Calculated properties

[DFT-PBEsol] wurtzite InN (space group P63mc): volume per atom = 15.5 A^3/atom; vs experiment: volume = 15.39 Å³/atom (diffraction)
[DFT (r2SCAN)] monoclinic YP5 (space group No. 11), under uniaxial strain of +2% in the [100] direction: volume per atom = 20.7 A^3/atom